First-principles data

PBE predicts that MgGaAlO₄ (#160) has an effective mass of electrons of 0.30 mₑ.
SevenNet-l3i5 (machine-learned potential) gives ordered Ta₀.₅Nb₀.₅Mo (#10) a cell volume per atom of 17.0 Å3/atom.
HSE06@PBE gives Al₃NO₃ (#166) a theoretical direct band gap of 5.569 eV.
r2SCAN gives CdCo₄Mn₃O₁₂ (#204) a net magnetic moment μ of 0.95 Bohr magnetons per atom.
PBE+D3(BJ) predicts that gamma-indium monoselenide (#160) (P = 1.5 GPa) has a cell parameter a of 3.991 Å, a unit cell dimension c of 24.32 Å, a calculated density of 5.756 g/cm³, a mean nearest-neighbour distance of 2.644 Å, a minimum first-shell coordination distance d_min of In of 2.643 Å and a maximum first-shell bond length around indium of 2.767 Å. Experimentally, InSe (rhombohedral, R3m) at ambient pressure has a density of 5.59 g/cm³. Experimentally, InSe (γ, R3m) at ambient pressure has a = 4.002, c = 24.961 Å (single crystal).
PBE gives Pb3SnSe4 (P4/mmm) (+1.6% uniaxial strain along [110]) an average lateral strain of -0.083 %.
SCAN predicts that ordered CdS₀.₅Se₀.₅ (#166) (remark: doubtful: so small a gap may close between the k-points) has a theoretical band gap Eg of 0.09 eV.
HSEsol predicts that TiO2-II (Pbcn) has a theoretical direct band gap of 4.138 eV. In the lab, TiO2 (anatase, I41/amd) shows a smallest direct gap of 3.98 eV (experiment quoted from earlier work).
PBEsol gives AlCuAs₂P₂ (#5) a cell parameter a of 10.20 Å, a b-axis length of 4.165 Å, a unit cell dimension c of 6.972 Å, a calculated density of 4.501 g/cm³, a mean nearest-neighbour distance of 2.330 Å and an angle β between the conventional lattice vectors a and c of 131.2 degrees.
MACE-MPA-0+D3(BJ) (machine-learned potential) gives HgAg₂SiTe₄ (#121) (remark: without LO-TO splitting) a highest phonon wavenumber at q = 0 (without LO–TO splitting) of 318 cm^-1.
PET-OMAD-S+D3(BJ) (machine-learned potential) gives high cristobalite (silicon dioxide) (+1% (111) biaxial strain, out-of-plane dimension fixed) a strain energy of 3.660 meV atom⁻¹ and a mean in-plane stress (negative in compression) of 3.363 GPa.
RPBE gives NaAs (#19) (P = 3 GPa) a theoretical band gap Eg of 0.72 eV.
HSE06@PBE gives SiGe (P3m1) (+0.75% uniaxial strain along [0001]) a theoretical direct band gap of 1.056 eV.
PBE gives SZO (SrZrO₃) (#221) (at the lattice parameters of BaZrO₃) a lowest optical-branch frequency at the BZ center (negative for an imaginary mode) of -83.87 cm^-1, an orientationally averaged electronic relative permittivity εr,∞ of 4.614, a directionally averaged long-wavelength refractive index of 2.148 and an optical birefringence (extraordinary minus ordinary) of 0.000.
PBE gives Al₃YN₄ (#65) a cell volume per atom of 10.2 Å3/atom.
PET-OMat-S (machine-learned potential) predicts that CuW₂ (#225) has a stiffness matrix element C11 of 230.5 GPa, a stiffness matrix element C12 of 205.1 GPa and a stiffness matrix element C44 of -69.27 GPa.
PBE predicts that K2PtC2 (P-3m1) has a cell volume per atom of 24.6 Å3/atom.
PBE predicts that an ultrathin sheet of PtSnSe₄ has a lowest optical-branch frequency at the BZ center (negative for an imaginary mode) of 77.89 cm^-1.
PET-MAD-S 1.6 (machine-learned potential) predicts that PbSnPt₅ (#123) has a stiffness matrix element C44 of 40.76 GPa, a polycrystalline Poisson's ratio ν (Hill average) of 0.375, a polycrystalline longitudinal sound velocity of 3.484 km s⁻¹, a S-wave velocity of the polycrystalline material of 1.559 km s⁻¹ and a ΘD (elastic) of 199.1 K.
r²SCAN+D4 gives In2GaAlO6 (P-6m2) a theoretical direct band gap of 2.533 eV.
EAM (force field) predicts that Al₆CuNi₃Co₂ (#8) (-1.5% strain applied along the [001] axis) has a cell volume per atom of 13.3 Å3/atom.
PET-OMat-S (machine-learned potential) gives Al₅Nb (#167) a cell volume per atom of 16.4 Å3/atom.
PBE predicts that 3C-silicon carbide (#216) has a ΔE (vs. R3m phase) of -0.21 meV atom⁻¹.
LDA gives Ru₂Mo₂CP₃ (#156) (remark: doubtful: it includes the strain energy of another functional's geometry) an E_form of -0.23 eV atom⁻¹.